1. Ba2Ir in P63mc: HSE12 V/N 45.0 Å3/atom
2. Pt, uniaxially strained by +2% along [001]: LDA V/N 14.8 Å3/atom [measured: unstrained Pt (Fm-3m): volume 15.08 Å³/atom (diffraction)]
3. Ba3Mn2O8 in R-3m, rhombohedral: HSE06 V/N 15.6 Å3/atom [measured: volume 15.53 Å³/atom (295 K, diffraction)]
4. HfZrPtTe6 in P3m1, trigonal: LDA V/N 26.4 Å3/atom
5. Li4BaP2 in R-3m, rhombohedral: PBEsol V/N 18.7 Å3/atom
6. CsYIn2I6 in R3, rhombohedral: r2SCAN+SOC V/N 49.7 Å3/atom
7. Mg3NBi in Pm-3m, at 10 GPa: PBEsol V/N 15.3 Å3/atom
8. Ba2Zn2SiPb in Amm2: HISS V/N 30.0 Å3/atom
9. SnHfGe2 in P3m1: HSE06 V/N 28.8 Å3/atom
10. W2S in P4/nmm: HSE06+D3(BJ) V/N 15.2 Å3/atom
11. CdGaSbTe in R3m, rhombohedral: LDA V/N 30.2 Å3/atom
12. LaS2 in C2/m, monoclinic: r2SCAN V/N 26.1 Å3/atom [measured: LaS2 (Pnma): volume 22.93 Å³/atom (diffraction)]
13. cassiterite (SnO2): PBEsol+D3 V/N 12.0 Å3/atom [measured: volume 11.91 Å³/atom (diffraction)]
14. ordered SbSeBr0.25Cl0.75 in Cm, monoclinic: r2SCAN+D3(BJ) V/N 28.6 Å3/atom
15. CaTe in P63/mmc, hexagonal: HSE12 V/N 32.8 Å3/atom [measured: CaTe (Fm-3m): volume 31.93 Å³/atom (diffraction)]
16. Co6Zn3Si2Ge in Cmmm, orthorhombic: rMS-RPBEl V/N 11.1 Å3/atom
17. TiHfCN in P4mm: r2SCAN V/N 11.1 Å3/atom
18. Sr3P2 in C2/m, monoclinic: PBE0 V/N 32.5 Å3/atom
19. Ru2Al7 in P-31m: AM05 V/N 14.7 Å3/atom
20. ordered Ge0.2Si0.8 in I-4m2, tetragonal: r2SCAN V/N 20.6 Å3/atom
21. InNbO4 in F-43m, cubic: MACE-MPA-0 (machine-learned potential) V/N 30.6 Å3/atom [measured: InNbO4 (P2/c): volume 11.96 Å³/atom (diffraction)]
22. LiCo2P2 in I4/mmm, tetragonal: HSE06 V/N 12.0 Å3/atom
23. LiNiAl2 in Fm-3m, cubic: PET-OMat-S (machine-learned potential) V/N 12.7 Å3/atom
24. MgHg2Se3 in Cm, monoclinic: PBEsol (remark: doubtful: it relaxed to a cell whose proportions differ from the given one's by over 8%) V/N 27.9 Å3/atom
25. MgSiO3 in C2/m, monoclinic, (001) plane strained biaxially by +1.6%: PET-OMAD-S+D3(BJ) (machine-learned potential) V/N 10.1 Å3/atom [measured: unstrained MgSiO3 (Pbca): volume 10.41 Å³/atom (diffraction)]
26. SrPtGa2 in R-3m, rhombohedral: BEEF-vdW V/N 23.1 Å3/atom
27. NbIrCo in P63/mmc, hexagonal: LDA V/N 13.4 Å3/atom
28. AuCuGa2O4 in P-6m2, hexagonal: PBEsol V/N 11.4 Å3/atom
29. ordered AlAs0.6Sb0.4 in Imm2, orthorhombic: PET-MAD-S 1.6 (machine-learned potential) V/N 25.4 Å3/atom
30. Zr2CO in R3m: PET-OMAD-S (machine-learned potential) V/N 12.5 Å3/atom
31. ordered Hf0.5Zr0.5V5 in C2/m, monoclinic: r2SCAN V/N 14.8 Å3/atom
32. ordered In0.5Ga0.5Se in C2/c, monoclinic: rev-vdW-DF2 V/N 26.3 Å3/atom